Computed values

According to PBE, tetragonal PtTi (space group P4/mmm) (using the PtFe cell parameters) has a density of states N(E) averaged over approximately E_F ± 0.4 eV of 1.066 states/eV per atom.

At the PBE level, orthorhombic ZrTi3S8 (space group C222) shows a density of states N(E) averaged over approximately E_F ± 0.4 eV of 0.203 states/eV per atom.

At the revPBE level, Hf3Mo3C4Si2 (space group P-3m1) (on the lattice of Ti3Mo3C4Si2) shows a density of states N(E) averaged over approximately E_F ± 0.4 eV of 0.413 states/eV per atom.

According to LAK, cubic Ti2B (space group Fd-3m) has a density of states N(E) averaged over approximately E_F ± 0.4 eV of 0.707 states/eV per atom.

According to PBE, hexagonal LaNi2Zn (space group P6_3/mmc) ((10-10) biaxial strain, ε = -1.5%) has a density of states N(E) averaged over approximately E_F ± 0.4 eV of 0.657 states/eV per atom, an energy relative to the unstrained structure of 3.902 meV/atom and a direction-averaged in-plane stress σ_ip (positive for tension) of -2.402 GPa.

At the PBEsol level, cubic FeCr2S4 (space group Fd-3m) shows a density of states N(E) averaged over approximately E_F ± 0.4 eV of 0.520 states/eV per atom, a spin polarisation of the electronic states near the Fermi level of 77.94 % and a largest on-site spin moment of 2.664 Bohr magnetons. As measured, FeCr2S4 (Fd-3m) has an ordered moment of 4.2 μB (for Fe, at 4.2 K, by neutron diffraction, on a powder).

According to PBE+D3(BJ), monoclinic WZrTe4 (space group P2_1/m) (using the WMoTe4 cell parameters) has a density of states N(E) averaged over approximately E_F ± 0.4 eV of 0.400 states/eV per atom.

According to PBEsol+D3, trigonal Ag3Bi2PS6 (space group P-3m1) (remark: doubtful) has a density of states N(E) averaged over approximately E_F ± 0.4 eV of 0.097 states/eV per atom.